With DFT (PBEsol), we obtain for hcp rhenium (space group P6_3/mmc) a single-crystal elastic constant C13 of 245.9 GPa, a single-crystal elastic constant C33 of 717.8 GPa, a single-crystal elastic constant C44 of 170.8 GPa, an isotropic Poisson ratio (VRH) of 0.299, a longitudinal wave speed cL in a polycrystal of 5.534 km s⁻¹ and a S-wave velocity of the polycrystalline material of 2.961 km s⁻¹. Experiment gives Re (P63/mmc) a C13 of 206 GPa (single crystal, 300 K), a C33 of 682.7 GPa (single crystal, 298 K), a C44 of 162.5 GPa (single crystal, 300 K), a Poisson's ratio of 0.26 (hcp), a longitudinal speed of sound of 5.3 km/s (polycrystal) and a transverse speed of sound of 2930 m/s (hcp).
With DFT (PBEsol), we obtain for Ru2Cu (space group P-3m1) a single-crystal elastic constant C13 of 131.2 GPa, a single-crystal elastic constant C33 of 438.7 GPa, a single-crystal elastic constant C44 of 92.31 GPa, an isotropic Poisson ratio (VRH) of 0.297, a longitudinal wave speed cL in a polycrystal of 6.053 km s⁻¹ and a S-wave velocity of the polycrystalline material of 3.253 km s⁻¹.
Calculations on ordered Ga0.5Al0.5N (space group R3m) (-1.6% biaxial strain parallel to (0001)) with DFT (PBEsol) yield a single-crystal elastic constant C13 of 97.97 GPa, a single-crystal elastic constant C33 of 444.1 GPa, a single-crystal elastic constant C44 of 91.40 GPa, a strain energy of 8.735 meV/atom, a mean in-plane stress σ∥ (positive = tensile) of -7.869 GPa and an isotropic Poisson ratio (VRH) of 0.280.
With DFT (r2SCAN), we obtain for PtCu2Al (space group P-3m1) a single-crystal elastic constant C13 of 108.3 GPa, a single-crystal elastic constant C33 of 304.2 GPa, a single-crystal elastic constant C44 of 59.51 GPa, an orientationally averaged unscreened plasma frequency of 6.564 eV, an intraband plasma frequency ωp (E ∥ ab) of 7.415 eV and an unscreened plasma frequency along c of 4.389 eV.
Calculations on NbTiN2 (space group P-6m2) with DFT (PBEsol) yield a single-crystal elastic constant C13 of 157.7 GPa, a single-crystal elastic constant C33 of 653.9 GPa, a single-crystal elastic constant C44 of 125.4 GPa, an orientationally averaged unscreened plasma frequency of 4.368 eV, an intraband plasma frequency ωp (E ∥ ab) of 3.533 eV and an unscreened plasma frequency along c of 5.681 eV. Measurements on Ti0.5Nb0.5N (alloy, Fm-3m) find a plasma energy of 8.67 eV (film, ellipsometry).
Calculations on MgZn2O3 (space group I-4m2) (+4.5% uniaxial strain along [001]) with DFT (PBEsol) yield a single-crystal elastic constant C13 of 116.9 GPa, a single-crystal elastic constant C33 of 178.7 GPa, a single-crystal elastic constant C44 of 65.49 GPa, a strain energy of 4.102 meV/atom, an applied uniaxial stress (σ > 0 for tension) of 2.896 GPa and an isotropic Poisson ratio (VRH) of 0.363.
Calculations on ordered AlAs0.5P0.5 (space group R-3m) with DFT (PBEsol) yield a single-crystal elastic constant C13 of 70.84 GPa, a single-crystal elastic constant C33 of 151.1 GPa, a single-crystal elastic constant C44 of 58.12 GPa, an isotropic Poisson ratio (VRH) of 0.286, a longitudinal wave speed cL in a polycrystal of 6.482 km s⁻¹ and a S-wave velocity of the polycrystalline material of 3.549 km s⁻¹.
With DFT (PBEsol), we obtain for AlB2-type yttrium diboride (12 GPa) a single-crystal elastic constant C13 of 123.3 GPa, a single-crystal elastic constant C33 of 418.1 GPa, a single-crystal elastic constant C44 of 202.2 GPa, an isotropic Poisson ratio (VRH) of 0.167, a longitudinal wave speed cL in a polycrystal of 9.138 km s⁻¹ and a S-wave velocity of the polycrystalline material of 5.778 km s⁻¹.
Calculations on CuAu-ordered In0.5Ga0.5P with DFT (PBEsol) yield a single-crystal elastic constant C13 of 57.23 GPa, a single-crystal elastic constant C33 of 113.5 GPa, a single-crystal elastic constant C44 of 52.36 GPa, an isotropic Poisson ratio (VRH) of 0.272, a Vickers hardness HV from an empirical formula of 6.099 GPa and a longitudinal wave speed cL in a polycrystal of 5.338 km s⁻¹.
With DFT-LDA, we obtain for LaCu2 (space group P6/mmm) a single-crystal elastic constant C13 of 64.26 GPa, a single-crystal elastic constant C33 of 85.11 GPa, a single-crystal elastic constant C44 of 25.44 GPa, an isotropic Poisson ratio (VRH) of 0.387, a longitudinal wave speed cL in a polycrystal of 3.792 km s⁻¹ and a S-wave velocity of the polycrystalline material of 1.629 km s⁻¹.
With DFT (PBEsol), we obtain for γ-TiAl (space group P4/mmm) a single-crystal elastic constant C13 of 91.45 GPa, a single-crystal elastic constant C33 of 175.0 GPa, a single-crystal elastic constant C44 of 120.0 GPa, an isotropic Poisson ratio (VRH) of 0.254, a longitudinal wave speed cL in a polycrystal of 7.384 km s⁻¹ and a S-wave velocity of the polycrystalline material of 4.241 km s⁻¹. In experiments on TiAl (γ, P4/mmm), the Poisson's ratio is 0.238.
With DFT (PBEsol), we obtain for IrRhAl2 (space group P4/mmm) a single-crystal elastic constant C13 of 176.8 GPa, a single-crystal elastic constant C33 of 340.6 GPa, a single-crystal elastic constant C44 of 129.1 GPa, an orientationally averaged unscreened plasma frequency of 4.605 eV, an intraband plasma frequency ωp (E ∥ ab) of 4.599 eV and an unscreened plasma frequency along c of 4.617 eV.
Calculations on magnesium germanium nitride (MgGeN2) (space group R-3m) (-1.5% biaxial strain parallel to (0001)) with DFT (PBEsol) yield a single-crystal elastic constant C13 of 62.04 GPa, a single-crystal elastic constant C33 of 467.1 GPa, a single-crystal elastic constant C44 of 136.8 GPa, a strain energy of 7.747 meV/atom, a mean in-plane stress σ∥ (positive = tensile) of -8.923 GPa and an isotropic Poisson ratio (VRH) of 0.198.
With AM05, we obtain for HgZn2S3 (space group P3m1) a single-crystal elastic constant C13 of 43.56 GPa, a single-crystal elastic constant C33 of 122.1 GPa, a single-crystal elastic constant C44 of 23.17 GPa, an isotropic Poisson ratio (VRH) of 0.325, a longitudinal wave speed cL in a polycrystal of 4.291 km s⁻¹ and a S-wave velocity of the polycrystalline material of 2.184 km s⁻¹.
With DFT (PBEsol), we obtain for BaMg2Sb2 (space group P-3m1) a single-crystal elastic constant C13 of 22.96 GPa, a single-crystal elastic constant C33 of 68.04 GPa, a single-crystal elastic constant C44 of 29.09 GPa, an isotropic Poisson ratio (VRH) of 0.233, a longitudinal wave speed cL in a polycrystal of 4.051 km s⁻¹ and a S-wave velocity of the polycrystalline material of 2.391 km s⁻¹.
With DFT (PBEsol), we obtain for YGaN2 (space group P-4m2) a single-crystal elastic constant C13 of 118.9 GPa, a single-crystal elastic constant C33 of 171.4 GPa, a single-crystal elastic constant C44 of 26.46 GPa, an isotropic Poisson ratio (VRH) of 0.390, a longitudinal wave speed cL in a polycrystal of 5.795 km s⁻¹ and a S-wave velocity of the polycrystalline material of 2.464 km s⁻¹.
With DFT (PBEsol), we obtain for MgZn2Te3 (space group I-4m2) a single-crystal elastic constant C13 of 36.95 GPa, a single-crystal elastic constant C33 of 62.86 GPa, a single-crystal elastic constant C44 of 23.51 GPa, an isotropic Poisson ratio (VRH) of 0.320, a longitudinal wave speed cL in a polycrystal of 3.729 km s⁻¹ and a S-wave velocity of the polycrystalline material of 1.917 km s⁻¹.
With DFT (r2SCAN), we obtain for HfZrBSi (space group P4/mmm) a single-crystal elastic constant C13 of 43.28 GPa, a single-crystal elastic constant C33 of 325.7 GPa, a single-crystal elastic constant C44 of 48.24 GPa, an isotropic Poisson ratio (VRH) of 0.270, a longitudinal wave speed cL in a polycrystal of 5.595 km s⁻¹ and a S-wave velocity of the polycrystalline material of 3.143 km s⁻¹.
Calculations on 4H-silver (space group P6_3/mmc) with DFT (PBEsol) yield a single-crystal elastic constant C13 of 79.94 GPa, a single-crystal elastic constant C33 of 190.7 GPa, a single-crystal elastic constant C44 of 27.20 GPa, an isotropic Poisson ratio (VRH) of 0.365, a longitudinal wave speed cL in a polycrystal of 3.960 km s⁻¹ and a S-wave velocity of the polycrystalline material of 1.825 km s⁻¹. Measurements on Ag (Fm-3m) find a longitudinal speed of sound of 3.6 km/s (isotropic) and a transverse speed of sound of 1.61 km/s (isotropic). Measurements on Ag (fcc, Fm-3m) find a Poisson's ratio of 0.37 (annealed).
Calculations on TiNbB (space group P3m1) with DFT (PBEsol) yield a single-crystal elastic constant C13 of 78.48 GPa, a single-crystal elastic constant C33 of 222.1 GPa, a single-crystal elastic constant C44 of 45.28 GPa, an orientationally averaged unscreened plasma frequency of 3.466 eV, an intraband plasma frequency ωp (E ∥ ab) of 3.893 eV and a mean ρ0 × λ over crystal directions of 12.65 10⁻¹⁶ Ω m².
Calculations on scheelite-type zirconium silicate with DFT (PBEsol) yield a single-crystal elastic constant C13 of 153.8 GPa, a single-crystal elastic constant C33 of 342.3 GPa, a single-crystal elastic constant C44 of 94.68 GPa, an isotropic Poisson ratio (VRH) of 0.304, a longitudinal wave speed cL in a polycrystal of 8.678 km s⁻¹ and a S-wave velocity of the polycrystalline material of 4.608 km s⁻¹. As measured, ZrSiO4 (phase not stated) has a Poisson's ratio of 0.25 (298 K). As measured, ZrSiO4 (zircon, I41/amd) has a transverse speed of sound of 4.828 km/s (single crystal, 298 K, Hill average from single-crystal elastic constants, ultrasonic pulse). As measured, ZrSiO4 (zircon, metamict) has a longitudinal speed of sound of 8.308 km/s (single crystal, 298 K, metamict (radiation-damaged), Hill average from single-crystal elastic constants, ultrasonic pulse).
With DFT (PBEsol), we obtain for RbYS2 (space group R-3m) a single-crystal elastic constant C13 of 26.33 GPa, a single-crystal elastic constant C33 of 83.43 GPa, a single-crystal elastic constant C44 of 28.25 GPa, an isotropic Poisson ratio (VRH) of 0.243, a longitudinal wave speed cL in a polycrystal of 4.760 km s⁻¹ and a S-wave velocity of the polycrystalline material of 2.773 km s⁻¹.
Calculations on D022 NbGa3 with DFT (PBEsol) yield a single-crystal elastic constant C13 of 58.12 GPa, a single-crystal elastic constant C33 of 275.5 GPa, a single-crystal elastic constant C44 of 87.95 GPa, an isotropic Poisson ratio (VRH) of 0.215, a longitudinal wave speed cL in a polycrystal of 5.747 km s⁻¹ and a S-wave velocity of the polycrystalline material of 3.463 km s⁻¹.
Calculations on SnCu2 (space group I4/mmm) with DFT (PBEsol) yield a single-crystal elastic constant C13 of 98.86 GPa, a single-crystal elastic constant C33 of 203.3 GPa, a single-crystal elastic constant C44 of 52.77 GPa and an isotropic Poisson ratio (VRH) of 0.395.